| crystal | symmetry | system | theory | remark | result | observed |
|---|---|---|---|---|---|---|
| RhAsSe | P2₁3, No. 198 | - | DFT-PBEsol | - | energy of formation -0.62 eV per atom | - |
| InGa₃Al₂As₆ | P1, No. 1 | Si dopant on an As site (SiAs) (site 6 of 6), 1 of 12 replaced | DFT (r2SCAN) | - | substitution energy 2.15 eV | - |
| NaAlSe₂(100) | I4/mcm, No. 140 | 3.8-Å-thick slab | r2SCAN+D3(BJ)-ATM | - | surface energy 0.28 J/m² | - |
| Ba₂F₂BrI | P4mm, No. 99 | neutral F interstitial (Fᵢ), vs. pure elements, 24 atoms/cell | hybrid DFT (HSE06) | doubtful: it includes the strain energy of another functional's geometry | defect formation energy -0.87 eV | - |
| Nb4Ga2BC | P-31m | - | DFT-PBEsol | - | volume 14.5 Å³ per atom | - |
| Na₂Te₃Mo₃O₁₆ | C2, No. 5 | neutral O vacancy defect (VO) (site 6 of 8), calculated in a cell of 24 atoms | DD-RSH-CAM | - | calculated gap between filled and empty levels 3.917 eV; net spin moment of the cell 0.000 μB | - |
| Mn₃Fe₂Ge₃ | Fmmm, No. 69 | - | PBEsol+DMFT | - | largest lasting moment of a d shell in the paramagnet 2.685 μB; largest instantaneous moment of a d shell 3.025 μB | - |
| InBiS₂(010) | C2/m, No. 12 | 3.7-Å-thick slab | DFT (r2SCAN) | - | ionization potential 5.57 eV | - |
| TaWC | P-3m1 | Nb substituting for Ta (site 2 of 2), 6.25% Nb | DFT (r2SCAN) | - | lattice constant a 3.084 Å; lattice constant c 19.14 Å; mean distance from the doped site to its 3 nearest neighbours 2.188 Å; change in volume per atom 0.069 % | - |
| Pt₃Pd₂Ga(010) | C2/m, No. 12 | 12.5-Å-thick slab | HISS | - | work function 5.09 eV | - |
| Mg₅ZnGa₄ | P4/mmm, No. 123 | neutral Ga vacancy defect (VGa) (site 2 of 2), calculated in a cell of 40 atoms | DFT (r2SCAN) | - | density of states within about 0.4 eV of the Fermi level 0.335 states/eV per atom | - |
| LiCa₂RuO₆ | P2₁/c, No. 14 | - | HISS | - | largest spin moment on one atom 0.730 μB | - |
| Zn2CdHg4STe6 | Cm | - | PET-MAD-S 1.6 (machine-learned potential) | - | energy of formation -0.37 eV per atom | - |
| Ti₂Pt₃Zn₂ | R3̄m, No. 166 | - | r2SCAN+SOC | - | density of states within about 0.2 eV of the Fermi level 0.509 states/eV per atom | - |
| Sc₆Sn₂O | P3̄m1, No. 164 | neutral Sn antisite on the Sc site (SnSc), calculated in a cell of 27 atoms | DFT (r2SCAN) | - | density of states within about 0.4 eV of the Fermi level 0.948 states/eV per atom | - |
| Pd₂In(110) | C2/m, No. 12 | 7.4-Å-thick slab | hybrid DFT (HSE06) | doubtful: it includes the strain energy of another functional's geometry | surface energy 1.44 J/m² | - |
| Mg₉Zr₃Zn₂Cu₂₂ | Cm, No. 8 | near configuration | SG4 | doubtful: it includes the strain energy of another functional's geometry | interaction energy of the pair (negative for attraction) 0.101 eV | - |
| In₅AlP₄As₂ | Pm, No. 6 | neutral As antisite on the P site (AsP) (site 3 of 4), calculated in a cell of 24 atoms | DSH | - | calculated widest gap near the Fermi level 1.428 eV; calculated gap between filled and empty levels 1.428 eV | - |
| La4RhPd | P4/mcc | (101) surface, 9.5 Å film | DFT-PBEsol | - | surface energy 0.85 J/m² | - |
| TiMo₂Al₂ | - | slab model of the (100) surface, roughly 10 angstroms thick, using the ordered phase's crystallographic axes, outermost aluminum atoms replaced by cobalt | DFT-PBEsol | - | mean distance to the nearest neighbour 2.499 Å; height between the outermost atoms 8.471 Å; distance from a replaced site to the nearest atom of the rest of the film 2.364 Å | - |
| ZrMoSeTe3 | P3m1 | - | TM | - | density of states within about 0.4 eV of the Fermi level 0.390 states/eV per atom | - |
| ScNbN₂(112̄0) | P6₃/mmc, No. 194 | 7.6-Å-thick slab | HISS | doubtful: the k-points may have missed a band edge, or a crossing of bands | ionization potential 3.38 eV | - |
| Zr2Al3 | Fdd2 | - | DFT (LDA) | doubtful: it includes the strain energy of another functional's geometry | energy of formation -0.54 eV per atom | formation enthalpy -270 kJ/mol (Knudsen effusion) |
| Li₂MgRuO₄ | P2/m, No. 10 | neutral Li antisite on the Ru site (LiRu), vs. pure elements, 32 atoms/cell | DFT (LDA) | doubtful: it includes the strain energy of another functional's geometry | defect formation energy -1.20 eV | - |